First-principles data

Crystal  Symmetry  Case  observed  Functional  Result
hexagonal LiCa2Os3  P63/mmc  -  -  r²SCAN  net moment 0.00 μB/atom
orthorhombic LuBiO2Se  Cmcm  -  -  r²SCAN+rVV10  density 9.51 g/cm³; energy above competing phases 144 meV/atom; cohesive energy 5.31 eV/atom
orthorhombic Ca3Ir8B6  Fmmm  -  -  r²SCAN  volume 13.6 Å³/atom
LaThAsN4  P21  -  -  r²SCAN+rVV10  net moment 0.00 μB/atom
orthorhombic ThIr3Si2  Imma  -  -  r²SCAN  largest atomic moment 0.12 μB; magnetisation 0.03 T; size of the spin polarisation at Fermi level 26 %; lead of parallel spins over the best other order 11 meV per magnetic atom
tetragonal Li6BeSiH4  I4/mmm  -  -  r²SCAN  net moment 0.00 μB/atom
rhombohedral PdBr2  R-3  treated as non-magnetic  PdBr2 (C2/c): volume 27.39 Å³/atom (diffraction)  r²SCAN+rVV10  volume 26.2 Å³/atom
Eu2PtBi  Cmcm  -  -  r²SCAN  density 10.01 g/cm³; energy above competing phases 166 meV/atom; cohesive energy 4.01 eV/atom; states at Fermi level 0.87 per eV per atom
hexagonal Na2CuAs  P63/mmc  -  -  HSE  theoretical least direct gap 0.22 eV
rhombohedral KBiTc2O6  R3  -  -  HSE06+D3  theoretical band gap 2.21 eV
triclinic EuWO4Cl  P-1  -  -  r²SCAN  density 5.62 g/cm³; cohesive energy 5.85 eV/atom
orthorhombic LuAuGe  Pnma  -  -  r²SCAN  energy of formation -0.79 eV/atom
hexagonal RhTeF  P63/mmc  -  -  r²SCAN+rVV10  net moment 0.00 μB/atom
orthorhombic XeO2F2  Fmm2  -  XeO2F2 (solid, Pbcm): density 4.1 g/cm³  r²SCAN+D4  density 4.15 g/cm³; energy above competing phases 525 meV/atom
hexagonal K3Ba3Bi2Sb  P-62m  -  -  r²SCAN  energy of formation -0.91 eV/atom
monoclinic ordered PdI0.5Br0.5Cl  Pc  -  -  HSE  theoretical band gap 1.48 eV
trigonal Th3Si4I2  P-3m1  -  -  r²SCAN+rVV10  volume 26.3 Å³/atom
orthorhombic BaLu2MgO5  Immm  -  -  r²SCAN  volume 13.2 Å³/atom
BaSrSi2O6  P21  -  -  r²SCAN  volume 15.2 Å³/atom
orthorhombic Ca2Si  -  -  -  LAK  net moment 0.00 μB/atom
orthorhombic MgGeO2(OH)2  Fdd2  -  -  r²SCAN+rVV10  volume 7.7 Å³/atom
triclinic Li5GeO4  P-1  -  -  the learned potential PET-MAD, at its own relaxed structure and not DFT's  volume in a learned potential, at its own relaxed structure 11.81 Å³ per atom; formation energy in a learned potential, at its own relaxed structures -1.903 eV per atom; energy above rivals in a learned potential, at its own relaxed structures 153 meV per atom
hexagonal TiOsSi  P-62m  -  -  r²SCAN  net moment 0.00 μB/atom
chalcopyrite CuGaS2  I-42d  -  -  an optimally tuned hybrid (PBE-based)  tuned share of exact exchange at short range 25.2 %; spread of the Wannier function that it's tuned on 3.57 Å²